First-principles data

Formula	Symmetry	Case	Theory	Mean atomic volume [Å3/atom]	observed
ZrNb5N6	Cmmm	at 9 GPa	r²SCAN	10.7	-
Mo4S7Se	Cm	-	r2SCAN+D3(BJ)	18.2	-
CdNSbTi	P3m1	-	GGA-PBE	23.4	-
Co	Cmcm	-	EAM (force field)	12.0	Co (Fm-3m): volume 11.13 Å³/atom (291 K, diffraction)
La6LuNi3	P63mc	-	GGA-PBE	27.7	-
NiSi2Ti	P4/mmm	-	GGA-PBE	12.9	-
Mo3N4Nb	Cmmm	-	GGA-PBEsol	10.0	-
SeTe3W2	P3m1	-	PBE+D3(BJ)	23.1	-